DFT results

formula	symmetry	case	experimental value	functional	remark	result
CoNiSn	P-62m	-	-	HSE06 hybrid DFT	-	theoretical E$_{g}$ 0.0 eV
chalcopyrite MgSiAs$_{2}$	-	+1.5% shear strain between [100] and [001]	-	DFT (PBEsol)	-	threshold energy for strong absorption (10 per micrometer) 2.150 eV; optical reflectivity at a wavelength of 589 nm 40.56 %; real refractive index (589 nm) 4.479; k (589 nm) 0.348; real refractive index (193 nm) 1.265; k (193 nm) 2.529
HfZrTi2Te8	P2/m	-2.25% uniaxial strain along [100], other dimensions held	-	r2SCAN+D3(BJ)	-	DOS near E$_{F}$ (about ±0.4 eV) 0.373 states/eV per atom; strain-induced change in total energy 4.315 meV/atom; stress along the uniaxial loading direction (positive for tension) -2.107 GPa
LaTaO$_{4}$	I4$_{1}$/amd, tetragonal	-	-	vdW-DF-cx	-	electron band mass 0.75 m₀
GeS$_{2}$	I-42d, tetragonal	-1% biaxial strain in the (100) plane	-	HSE06 hybrid DFT	-	theoretical lowest direct band-gap energy E$_{dir}$ 3.895 eV; hole eff. mass (directional harmonic avg.) 0.652 m₀; strain-induced change in total energy 0.935 meV/atom; mean in-plane normal stress in the tension-positive convention -0.616 GPa
Fe$_{2}$IrRh$_{3}$Pt$_{3}$	Cm, monoclinic	+1.5% biaxial strain in the (010) plane	-	DFT (PBEsol)	not the ground state	DOS near E$_{F}$ (about ±0.2 eV) 1.265 states/eV per atom; spin polarization near E$_{F}$ 5.06 %; maximum atom-resolved spin moment 2.934 μB; strain-induced change in total energy 6.494 meV/atom; mean in-plane normal stress in the tension-positive convention 4.749 GPa
TaMoRh8	Cmmm	-1% biaxial strain in the (001) plane	-	r2SCAN meta-GGA	-	mean atomic volume 14 Å^3/atom
Pb2ZnO2Cl2	C2/m	+3% biaxial strain in the (001) plane	-	r2SCAN meta-GGA	-	theoretical E$_{g}$ 2.7 eV
Rh$_{3}$Mg$_{2}$In	P4/mmm, tetragonal	on the lattice of Rh3Zn2In	-	r2SCAN meta-GGA	-	DOS near E$_{F}$ (about ±0.2 eV) 0.341 states/eV per atom; G$_{Hill}$ 90.93 GPa; VRH Young's modulus 235.5 GPa; elastic tensor component C$_{11}$ 282.9 GPa; elastic tensor component C$_{12}$ 143.6 GPa; elastic tensor component C$_{13}$ 144.4 GPa
ZnPbTeO6	P312	-	-	r2SCAN meta-GGA	-	theoretical E$_{g}$ 0.0 eV
Ge$_{2}$MnTe$_{4}$	R-3m, rhombohedral	+1% biaxial strain in the (0001) plane	-	rev-vdW-DF2	-	DOS near E$_{F}$ (about ±0.2 eV) 0.528 states/eV per atom; spin polarization near E$_{F}$ 19.07 %; maximum atom-resolved spin moment 3.286 μB; mean in-plane normal stress in the tension-positive convention 0.733 GPa
La$_{3}$Y$_{3}$P$_{2}$As$_{4}$	C2, monoclinic	-	-	DFT (PBEsol)	-	mean atomic volume 26 Å^3/atom
CdSnCl$_{6}$	R-3, rhombohedral	-	-	optB86b-vdW	-	electron band mass 0.47 m₀
Co$_{2}$Pt$_{2}$PdMn$_{2}$Ni	C2/m, monoclinic	-	-	PET-OMat-S (machine-learned potential)	-	incompressibility 128 GPa
ScCuS$_{2}$	R-3m, rhombohedral	-	-	DFT-LDA	-	hole eff. mass (directional harmonic avg.) 0.460 m₀
NbMn$_{2}$Ga	Fm-3m, cubic	spins alternating (001) planes	-	HSE12	-	theoretical E$_{g}$ 0.0 eV
ZnBe$_{4}$SeTe$_{4}$	Imm2, orthorhombic	-	-	r2SCAN meta-GGA	-	calculated density 5.061 g cm⁻³; average nearest-neighbor distance ⟨d$_{NN}$⟩ 2.426 Å; unit-cell parameter a 3.998 Å; b-axis length 3.998 Å; lattice parameter c 28.36 Å; mean Be-site bond distance (CN = 4) 2.418 Å
C$_{4}$H$_{8}$N$_{10}$O$_{8}$	P-1, triclinic	+3% biaxial strain in the (001) plane, other dimensions held	-	DD-r2SCANH	-	theoretical lowest direct band-gap energy E$_{dir}$ 5.606 eV
C$_{16}$H$_{24}$Br$_{4}$CuN$_{2}$	C2, monoclinic	-	-	rVV10	-	minimum optical phonon frequency ω$_{min}$ at the Γ point (imaginary modes negative) 30.23 1/cm
WRh2Ga	I4/mmm	-	-	DFT (PBEsol)	-	ΔH$_{f}$ -0.3 eV atom⁻¹
Mg$_{2}$SeS	P-4m2, tetragonal	-3% uniaxial strain along [100], other dimensions held	-	PBEsol+D3(BJ)	doubtful	hole eff. mass (directional harmonic avg.) 0.569 m₀
PbTiO3	Amm2	-	-	GLLB-SC	-	hole eff. mass (directional harmonic avg.) 0.554 m₀
ScAg5	C2/m	-	-	r2SCAN+SOC	-	theoretical E$_{g}$ 0.0 eV
In$_{3}$AlO	Pm-3m, cubic	-	-	mBEEF	-	DOS near E$_{F}$ (about ±0.2 eV) 0.557 states/eV per atom
NiPdAu$_{2}$In	P3m1, trigonal	-	-	PET-OMat-S (machine-learned potential)	-	G$_{Hill}$ 21.72 GPa; VRH Young's modulus 61.37 GPa; elastic tensor component C$_{11}$ 152.3 GPa; elastic tensor component C$_{12}$ 112.5 GPa; elastic tensor component C$_{13}$ 84.43 GPa; elastic tensor component C$_{33}$ 190.1 GPa
NiAs-type TiTe	-	at 3 GPa	TiTe (P63/mmc) at ambient pressure: volume = 20.34 Å³/atom (diffraction)	r2SCAN meta-GGA	-	mean atomic volume 21 Å^3/atom
VHfS$_{4}$	I-4, tetragonal	spins ferromagnetic	-	PBEsol+SOC	doubtful: the average over energy may be far from the value at the Fermi level itself, and can even change the other way	DOS near E$_{F}$ (about ±0.4 eV) 0.498 states/eV per atom
Ru$_{5}$Al$_{3}$	Cmmm, orthorhombic	-	-	DFT (PBEsol)	-	DOS near E$_{F}$ (about ±0.4 eV) 0.777 states/eV per atom; maximum atom-resolved spin moment 1.191 μB
Ga2ScAlO6	C2/m	-	-	CAM-B3LYP	-	theoretical E$_{g}$ 6.9 eV
MgNi2Al	P4/mmm	-	-	mBEEF	-	ΔH$_{f}$ -0.5 eV atom⁻¹
HfTa3	Fm-3m	-	-	DFT (PBEsol)	-	calculated density 16.27 g cm⁻³; average nearest-neighbor distance ⟨d$_{NN}$⟩ 2.881 Å; unit-cell parameter a 6.653 Å; mean Hf-site bond distance (CN = 8) 2.881 Å
LaFeAl$_{2}$O$_{6}$	P4/mmm, tetragonal	-	-	HSE06 hybrid DFT	not the ground state	maximum atom-resolved spin moment 4.104 μB